Computed values

| crystal | space group | functional | result | lab value |
|---|---|---|---|---|
| strontium titanium trioxide | R3c, no. 161 | r²SCAN | formation energy -3.46 eV atom⁻¹ | SrTiO3 (perovskite, Pm-3m): formation enthalpy -1653 kJ/mol (galvanic cell measurements) |
| Ca4MgTe5 | Immm, no. 71 | GGA-PBEsol | polycrystalline transverse sound velocity 2.378 km/s; elastic Debye temperature θD 252.6 K | - |